Calculations on TiGeO4 in #14 (uniaxial strain ε = -1.5% along [100]) with GGA-PBEsol yield a lattice constant a of 5.304 angstrom, a cell parameter along the b axis of 4.536 angstrom, a lattice parameter c of 5.332 angstrom, a D_calc of 5.179 g/cm³, an average nearest-neighbor distance ⟨d_NN⟩ of 1.896 angstrom and a shortest center-to-vertex distance in the O coordination polyhedron of 1.875 angstrom.
With GGA-PBE, we obtain for Zn4NiBe8 in #139 a formation enthalpy of 0.15 eV/atom.
Calculations on InAg in #10 with r²SCAN yield a volume per atom of 20.8 Å³ per atom.
With HSE06, we obtain for AsSb3Se3Te3 in #8 (remark: doubtful: the step to a band edge, which was taken from another method's bands, may not hold here) a calculated direct band gap of 0.455 eV.
Calculations on zinc(II) oxide in #136 (uniaxial strain ε = -1% along [001]) with RPBE yield a lowest Γ-point phonon frequency excluding acoustic modes (imaginary reported as negative) of 58.26 cm-1.
Calculations on Mn16Hf6Si7 in #225 with GGA-PBE yield a net spin moment of 0.66 Bohr magnetons per atom.
With PBE+D4, we obtain for Ag2BaSe2 in #139 (+2% biaxial strain parallel to (001)) an energy difference ΔE with respect to the unstrained lattice of 5.066 meV atom⁻¹ and an average in-plane stress (σ_xx + σ_yy)/2 (tensile > 0) of 1.655 GPa.
With GGA-PBE, we obtain for full-Heusler MnCo2Si ([110], [001] shear strain component = +4.5%) a net spin moment of 1.25 Bohr magnetons per atom. Measurements on unstrained MnCo2Si (Fm-3m) find a saturation moment per atom of 1.27 μB (ground state).
Calculations on WTa2ZrC4 in #65 (+3% biaxial strain parallel to (010)) with GGA-PBEsol yield a N(E) within ~0.2 eV of E_F of 0.335 states/eV per atom.
Calculations on ZnMgO2 in #115 (-0.75% biaxial strain parallel to (001)) with r²SCAN yield an ε(0) of 7.0.
Calculations on In3P2As in C222 (+1.5% uniaxial strain along [010], other dimensions held) with GGA-PBE yield an average nearest-neighbor distance ⟨d_NN⟩ of 2.613 angstrom, a shortest center-to-vertex distance in the In coordination polyhedron of 2.600 angstrom and a distance from indium to the furthest atom in its first coordination sphere of 2.670 angstrom.
With PBE0, we obtain for Ta2YLaO8 in #3 a calculated energy band gap of 6.26 eV.
Calculations on Ge2Ga2Te5 in #164 (+2% biaxial strain parallel to (0001)) with rev-vdW-DF2 yield a lattice constant a of 4.204 angstrom, a lattice parameter c of 16.18 angstrom, a D_calc of 6.188 g/cm³, an average nearest-neighbor distance ⟨d_NN⟩ of 2.865 angstrom, a shortest center-to-vertex distance in the Ga coordination polyhedron of 2.775 angstrom and a distance from gallium to the furthest atom in its first coordination sphere of 3.108 angstrom.
With PBEsol0, we obtain for SnAgNaBaSe4 in #5 (at a pressure of 1 GPa) a calculated energy band gap of 2.18 eV.
Calculations on Na2SnMoO6 in R-3 with GGA-PBEsol yield a harmonic mean of the directional hole effective masses of 3.078 m_0, a polycrystalline shear modulus in the Voigt-Reuss-Hill approximation of 47.54 GPa, a Young's modulus E in the Hill approximation of 128.0 GPa, an elastic modulus C11 of 250.4 GPa and an elastic modulus C12 of 89.22 GPa.
Calculations on Ga2SeTe2 in #166 with PBE+D3(BJ) yield a lattice constant a of 3.967 angstrom, a lattice parameter c of 26.69 angstrom, a D_calc of 6.486 g/cm³ and an average nearest-neighbor distance ⟨d_NN⟩ of 2.737 angstrom.
Calculations on SnNbS2 in #194 (at a pressure of 3 GPa) with GGA-PBEsol yield a volume per atom of 19.7 Å³ per atom. In experiments on SnNbS2 (P63/mmc) at ambient pressure, the volume is 20.78 Å³/atom (diffraction).
With r²SCAN, we obtain for Ge2SSe3 in #5 (uniaxial strain ε = +0.8% along [001]) an energy difference ΔE with respect to the unstrained lattice of 0.124 meV atom⁻¹ and a uniaxial stress (tension positive) of 0.188 GPa.
Calculations on YVO3 in Imma (-2% uniaxial strain along [010]) with GGA-PBEsol yield a distance from oxygen to the furthest atom in its first coordination sphere of 2.203 angstrom and a mean transverse normal strain of 0.522 %.
With GGA-PBE, we obtain for tetragonal ZrOS in P4/nmm (-3% uniaxial strain along [110]) an energy difference ΔE with respect to the unstrained lattice of 10.40 meV atom⁻¹ and a uniaxial stress (tension positive) of -8.243 GPa.
Calculations on NbTaHf2C4 in #74 (ordered Imma structure with 46% unlike-atom pairs) with GGA-PBEsol yield a N(E) within ~0.4 eV of E_F of 0.282 states/eV per atom and an E − E(P2/m ordering) of -0.477 meV atom⁻¹.
With PW91, we obtain for AlCo8Ta3 in #12 (at a pressure of 1.5 GPa) a calculated energy band gap of 0.00 eV.
With r²SCAN, we obtain for Mo2TiN3 in #164 a formation enthalpy of -0.91 eV/atom.
Calculations on CuCo in #65 with LDA (remark: doubtful: it includes the strain energy of another functional's geometry) yield a formation enthalpy of 0.26 eV/atom.